Simulation summary

cubic germanium telluride | PBE | G_Hill: 43.33 GPa | Hill-averaged Young's modulus: 101.0 GPa | c11: 154.4 GPa | c12: -1.55 GPa | c44: 28.61 GPa; vs experiment: GeTe (R3m): shear modulus 23.4 GPa (ultrasonic pulse-echo time of flight), Young's modulus 50.9 GPa (resonant ultrasound spectroscopy at room temperature)
aluminum selenide (Al2Se3) [No. 146], phosphorus-for-selenium substitution (P_Se) (site 2 of 4), substitution level 1/24 | HSE06+D3(BJ) | computed widest gap in the density of states around E_F: 1.854 eV | computed gap between the highest occupied and lowest unoccupied levels: 0.256 eV | cell spin magnetic moment: 1 μ_B | highest spin moment of any atom: 0.089 μ_B; vs experiment: undoped Al2Se3 (wurtzite, P63mc): band gap 3.1 eV (298 K)
Ru2TaTi [No. 123] | LDA (VWN) | density of electronic states g(E) within roughly 0.2 eV on either side of the Fermi level: 0.842 states/eV per atom | mean Fermi velocity ⟨v_F⟩: 2.947 10⁵ m/s
orthorhombic cobalt monophosphide (100) surface, film 5.0 angstroms in thickness | vdW-DF2 | density of electronic states g(E) within roughly 0.2 eV on either side of the Fermi level: 0.932 states/eV per atom
ordered Hf1.5Zr1.5N2O3 [No. 8] | HSE06 | computed widest gap in the density of states around E_F: 4.085 eV | computed gap between the highest occupied and lowest unoccupied levels: 4.085 eV
NiS [P42/mmc], (101) surface, 8.5 Å film | PBEsol | ionization potential (IP): 5.27 eV
As3SbSeTe5 [No. 1] | r2SCAN | computed widest gap in the density of states around E_F: 0.405 eV | computed gap between the highest occupied and lowest unoccupied levels: 0.405 eV
sodium hydroxide (NaOH), phosphorus-for-oxygen substitution (P_O) in a sheet, 25% P substitution | revTPSS (remark: doubtful) | work function Φ: 4.54 eV
B1 tantalum carbide (110) surface, film 9.4 angstroms in thickness | LDA | work function Φ: 4.07 eV; vs experiment: TaC (Fm-3m): work function 3.7 eV (in vacuum, approximate)
1T-HfS2 [P-3m1], sheet, 2 layers | PET-OMat-S+D3(BJ) (machine-learned potential) | cleavage energy E_cl: 0.43 J/m2
AlGa2P3O12 [C2] | SevenNet-0 (machine-learned potential) | G_Hill: 28.35 GPa | Hill-averaged Young's modulus: 66.13 GPa | maximum zone-centre phonon frequency ω_max of the modelled cell: 1158 cm⁻¹ | mixing enthalpy with respect to P3121 GaPO4 and P3121 AlPO4: 0.530 meV atom⁻¹ | Poisson's ratio (Voigt–Reuss–Hill average): 0.166 | polycrystalline P-wave velocity: 4.826 km s⁻¹
In4NP3 [No. 215] | r2SCAN | isotropic aggregate V_S: 2.638 km s⁻¹ | Debye temperature Θ_D from the average sound velocity: 309.3 K
tungsten disulfide (WS2), neutral tungsten vacancy defect (v_W) in a sheet, 36-atom supercell | PBEsol | computed widest gap in the density of states around E_F: 0.675 eV | computed gap between the highest occupied and lowest unoccupied levels: 0.210 eV
Be12Pt [I4/mmm], neutral Be vacancy (site 2 of 3), 52-atom cell | PW91 | density of electronic states g(E) within roughly 0.4 eV on either side of the Fermi level: 0.149 states/eV per atom
ordered Cd0.5Zn0.5S (11-20) surface [No. 160], film 8.0 angstroms in thickness | PBE | EA: 4.12 eV
SbSc3Te6, 2D form | PBE | ΔH_f: -0.91 eV per atom